Computed values

[rVV10] C6H8Al2O4 (space group P-1): calculated minimum direct band gap = 3.398 eV
[optB88-vdW] hexagonal KNbSe2 (space group No. 194): calculated minimum direct band gap = 1.113 eV
[r²SCAN] monoclinic Ge6Se5Te (space group No. 12), P = 2 GPa: average volume per atom = 22.6 Å3/atom
[PBE+U] NaLuNi2F8 (space group I422): heat of formation = -3.11 eV per atom
[PBEsol] trigonal BaZrPd2Sb2 (space group No. 164), +1.5% isotropic strain within the (0001) plane: average volume per atom = 24.4 Å3/atom
[r²SCAN] monoclinic SnWO5 (space group No. 5), uniaxially strained by +3% along [010]: lattice parameter a = 12.66 Å, cell length b = 4.990 Å, lattice constant c = 5.492 Å, mass per unit volume = 7.510 g/cm^3, average nearest-neighbor distance ⟨dNN⟩ = 1.905 Å, minimum distance from W to its nearest neighbors = 1.776 Å
[PBEsol] tetragonal BaSnZrTiO6 (space group No. 99), -2.25% (001) biaxial strain, out-of-plane dimension fixed: calculated minimum direct band gap = 2.011 eV
[PBEsol] orthorhombic Na2NiO2 (space group No. 71), -1.5% isotropic strain within the (100) plane: average volume per atom = 11.9 Å3/atom [experiment: unstrained Na2NiO2 (Cmc21): volume = 11.84 Å³/atom (diffraction)]
[HSE06] AgGaSe2 (space group P42/m), on the lattice of AuGaSe2: onset of the high-absorption region (α ≥ 10/μm) = 4.009 eV, R(589 nm) = 13.36 %, refractive index at 589 nm = 2.152, extinction coefficient at 589 nm = 0.000, refractive index at 193 nm = 2.222, extinction coefficient at 193 nm = 1.535 [experiment: unstrained AgGaSe2 (chalcopyrite, I-42d): refractive index = 2.6 (mid-infrared)]
[r²SCAN] MgBeMn2Te4 (space group Cm), +4.5% uniaxial strain along [010]: hole effective mass (harmonic mean over directions) = 0.711 m_e, largest atomic spin magnetic moment = 4.368 μ_B
[LDA] cubic NbNi5 (space group No. 216): density of electronic states g(E) within roughly 0.2 eV on either side of the Fermi level = 0.757 states/eV per atom
[r²SCAN] tetragonal BaPtSi3 (space group No. 107), -4.5% (001) biaxial strain, out-of-plane dimension fixed: density of electronic states g(E) within roughly 0.2 eV on either side of the Fermi level = 0.278 states/eV per atom, elastic strain energy = 64.59 meV/atom, half-trace of the in-plane stress tensor (compression negative) = -12.95 GPa